Computed values

compound & space group & case & method & remark & result & experiment \\
\hline
In3B2AsSb4 & R3m & - & DFT (PBEsol) & - & wavenumber of the lowest-lying optical phonon at the Brillouin zone centre (negative if imaginary) 22.45 cm^-1 & - \\
Si & C2/m & uniaxial strain ε = -1% along [100] & r2SCAN meta-GGA & - & energy relative to the unstrained structure 0.842 meV atom⁻¹; longitudinal stress in uniaxial tension (+) or compression (−) -1.283 GPa & - \\
SrSnO3 & R-3c & - & HSE06 hybrid DFT & - & computed band gap E$_g$ 3.50 eV & SrSnO3 (Pnma): band gap = 4.16 eV \\
calcite-type CdCO$_3$ & - & under 6 GPa pressure & DFT (PBEsol) & - & volume per atom 10.9 Å3/atom & CdCO3 (R-3c) at ambient pressure: volume = 11.39 Å³/atom (diffraction) \\
Cu2Sb-type MnAlGe & - & (110)-plane biaxial strain: -2% & r2SCAN meta-GGA & - & volume per atom 14.4 Å3/atom & unstrained MnAlGe (P4/nmm): volume = 15.15 Å³/atom (diffraction) \\
Sc$_2$Rh$_4$ZnGa & P4/mmm & - & MS0 & doubtful: it includes the strain energy of another functional's geometry & enthalpy of formation -0.92 eV per atom & - \\
Hf$_5$ZrAuSn & Pmm2 & - & r2SCAN meta-GGA & - & crystal density 12.89 g/cm³; mean distance to the closest neighbouring atom 2.799 angstrom; a-axis lattice constant 5.510 angstrom; b-axis length 5.523 angstrom; cell length c 5.500 angstrom; Zr–neighbour distance averaged over the 14 closest atoms 3.205 angstrom & - \\
BiSeI & P6$_3$mc & - & HSE06+D3 & - & computed minimum direct energy gap 2.263 eV & BiSeI (Pnma): smallest direct gap = 1.39 eV (film, room-temperature photoluminescence peak) \\
Cs$_3$AuSeS & R3c & - & DFT (PBEsol) & - & wavenumber of the lowest-lying optical phonon at the Brillouin zone centre (negative if imaginary) 38.07 cm^-1; mean electronic dielectric constant ε$_∞$ 3.858; direction-averaged n(0) 1.964; optical anisotropy Δn (n$_e$ − n$_o$) 0.274 & - \\
GaSb & - & - & r2SCAN meta-GGA & - & polycrystalline longitudinal sound velocity 4.174 km/s; speed of sound (shear waves, polycrystal) 2.447 km/s; Θ$_D$ (elastic) 263.4 K & longitudinal speed of sound = 4.26 km/s (298 K), transverse speed of sound = 2.52 km/s, Debye temperature = 266 K (referred to 0 K) \\
ordered Sn$_{0.25}$Ge$_{0.75}$S$_2$ & P-4 & same cell size and shape as SnGe$_3$Se$_8$ & HSE06 hybrid DFT & - & computed minimum direct energy gap 3.382 eV & - \\
Nb$_3$TiMo$_4$ & P4/mmm & - & r2SCAN meta-GGA & - & volume per atom 16.4 Å3/atom & - \\